DFT results

## IGZO (No. 160)
PBEsol results
a-axis length: 3.312 Å
lattice constant c: 25.74 Å
volumetric mass density: 6.395 g cm⁻³
average nearest-neighbor distance: 1.982 Å
observed: InGaZnO4 (amorphous): density = 5.9 g/cm³ (film, X-ray reflectivity)

## PtPdGeSi (Pm)
LDA results
a-axis length: 5.650 Å
unit-cell parameter b: 3.544 Å
lattice constant c: 6.014 Å
volumetric mass density: 11.09 g cm⁻³
average nearest-neighbor distance: 2.439 Å
∠(a, c) of the conventional cell: 90.01 °

## InAl2P3 (P3m1), at 8 GPa
PBE results
a-axis length: 3.876 Å
lattice constant c: 9.526 Å
volumetric mass density: 3.506 g cm⁻³
average nearest-neighbor distance: 2.340 Å
minimum distance from Al to its nearest neighbors: 2.300 Å
longest Al bond length in the first coordination shell: 2.349 Å

## W5MoN6 (P3m1)
PBEsol results
a-axis length: 2.896 Å
lattice constant c: 19.14 Å
volumetric mass density: 13.13 g cm⁻³
average nearest-neighbor distance: 1.986 Å
minimum distance from N to its nearest neighbors: 1.974 Å
longest N bond length in the first coordination shell: 2.068 Å

## Ir₂CoAl₃ (No. 12), +2.4% [010] uniaxial strain
PBEsol results
a-axis length: 12.45 Å
unit-cell parameter b: 4.258 Å
lattice constant c: 7.175 Å
volumetric mass density: 11.23 g cm⁻³
average nearest-neighbor distance: 2.500 Å
minimum distance from Al to its nearest neighbors: 2.467 Å

## GeSi₂N₄ (No. 160), ε_biax = +2.4% in the (112̄0) plane
LDA results
a-axis length: 5.641 Å
lattice constant c: 14.00 Å
volumetric mass density: 4.852 g cm⁻³
average nearest-neighbor distance: 1.857 Å
minimum distance from N to its nearest neighbors: 1.795 Å
longest N bond length in the first coordination shell: 1.994 Å

## HfZr2TiSi4 (Pm), +2% biaxial strain in the (001) plane
PBE results
a-axis length: 5.343 Å
unit-cell parameter b: 3.836 Å
lattice constant c: 6.771 Å
volumetric mass density: 6.236 g cm⁻³
average nearest-neighbor distance: 2.603 Å
minimum distance from Ti to its nearest neighbors: 2.649 Å

## GaAlSb2 (Cm)
PBEsol results
a-axis length: 14.40 Å
unit-cell parameter b: 4.345 Å
lattice constant c: 15.04 Å
volumetric mass density: 4.878 g cm⁻³
average nearest-neighbor distance: 2.653 Å
∠(a, c) of the conventional cell: 100.1 °

## ordered GaTe₀.₂₅Se₀.₇₅ (No. 164), P3̄m1 chemical order, 17% hetero-pairs
r²SCAN+D3(BJ) results
a-axis length: 3.837 Å
lattice constant c: 32.56 Å
volumetric mass density: 5.148 g cm⁻³
average nearest-neighbor distance: 2.470 Å

## YScAlN3 (Cm), +3% uniaxial strain along [010]
r2SCAN results
a-axis length: 16.52 Å
unit-cell parameter b: 3.281 Å
lattice constant c: 5.468 Å
volumetric mass density: 4.826 g cm⁻³
average nearest-neighbor distance: 2.175 Å
minimum distance from Al to its nearest neighbors: 2.046 Å

## Sn₂PbSi (No. 25)
PBEsol results
a-axis length: 4.452 Å
unit-cell parameter b: 4.510 Å
lattice constant c: 6.407 Å
volumetric mass density: 6.101 g cm⁻³
average nearest-neighbor distance: 2.703 Å
minimum distance from Pb to its nearest neighbors: 2.705 Å

## HfSnGe₂O₈ (No. 65)
PBEsol results
a-axis length: 6.489 Å
unit-cell parameter b: 6.589 Å
lattice constant c: 6.100 Å
volumetric mass density: 7.264 g cm⁻³
average nearest-neighbor distance: 1.932 Å

## Cr₃Pd₃C (No. 122)
PBE results
a-axis length: 8.031 Å
lattice constant c: 11.39 Å

## NbW₂C₂N (No. 156), ε_biax = +1% in the (0001) plane
LDA results
a-axis length: 2.931 Å
lattice constant c: 8.467 Å
volumetric mass density: 13.14 g cm⁻³
average nearest-neighbor distance: 2.183 Å
minimum distance from N to its nearest neighbors: 2.172 Å
longest N bond length in the first coordination shell: 2.252 Å

## NiAs-type chromium antimonide (No. 194), in the ferromagnetic phase
PBE results
a-axis length: 4.008 Å
lattice constant c: 5.852 Å
volumetric mass density: 7.088 g cm⁻³
average nearest-neighbor distance: 2.738 Å
observed: CrSb (NiAs type, P63/mmc): a = 4.108, c = 5.44 Å; CrSb (hexagonal, P63/mmc): density = 7.11 g/cm³ (298 K)

## ordered Sc₀.₇₅In₀.₂₅N (No. 12)
PBE results
a-axis length: 10.68 Å
unit-cell parameter b: 3.239 Å
lattice constant c: 5.592 Å
volumetric mass density: 5.326 g cm⁻³
average nearest-neighbor distance: 2.244 Å
∠(a, c) of the conventional cell: 99.74 °

## Au₄MnWO₆ (No. 2)
PBE+U results
a-axis length: 4.975 Å
unit-cell parameter b: 8.694 Å
lattice constant c: 10.12 Å

## orthorhombic MnNiGe (Pnma)
PBE results
a-axis length: 6.007 Å
unit-cell parameter b: 3.660 Å
lattice constant c: 7.104 Å
observed: a = 6.041, b = 3.717, c = 7.078 Å (100 K, synchrotron powder XRD, on the paper's own axes)

## Rb2AgSbCl6 (Fm-3m), -1.2% biaxial strain in the (111) plane
r2SCAN results
a-axis length: 10.58 Å
volumetric mass density: 3.441 g cm⁻³
average nearest-neighbor distance: 2.850 Å
minimum distance from Ag to its nearest neighbors: 2.657 Å
longest Ag bond length in the first coordination shell: 2.657 Å
ε_zz (z normal to the (111) plane): 1.495 %

## LiCu₄PAs₂ (No. 123), pressurized to 4 GPa
PBEsol results
a-axis length: 3.670 Å
lattice constant c: 10.60 Å
volumetric mass density: 5.138 g cm⁻³
average nearest-neighbor distance: 2.327 Å
longest As bond length in the first coordination shell: 2.397 Å
(V − V_0)/V_0: -6.359 %

## Sn3GeSi2N8 (Pm)
r2SCAN results
a-axis length: 8.131 Å
unit-cell parameter b: 3.173 Å
lattice constant c: 8.343 Å
volumetric mass density: 5.253 g cm⁻³
average nearest-neighbor distance: 1.841 Å
∠(a, c) of the conventional cell: 118.7 °

## Hf₃SnO₈ (No. 38)
PBE results
a-axis length: 3.572 Å
unit-cell parameter b: 7.235 Å
lattice constant c: 10.62 Å
volumetric mass density: 9.461 g cm⁻³
average nearest-neighbor distance: 2.049 Å
minimum distance from Sn to its nearest neighbors: 2.049 Å

## TiWSn₄ (No. 43), ε_biax = +4.5% in the (001) plane
PBEsol results
a-axis length: 5.792 Å
unit-cell parameter b: 9.985 Å
lattice constant c: 18.29 Å
volumetric mass density: 8.873 g cm⁻³
average nearest-neighbor distance: 2.850 Å
minimum distance from W to its nearest neighbors: 2.806 Å

## ordered BaZr₀.₅Ti₀.₅O₃ (No. 38), ε_biax = -2% in the (100) plane
PBE results
a-axis length: 8.251 Å
unit-cell parameter b: 5.799 Å
lattice constant c: 5.845 Å
volumetric mass density: 6.053 g cm⁻³
average nearest-neighbor distance: 2.132 Å
minimum distance from Ba to its nearest neighbors: 2.822 Å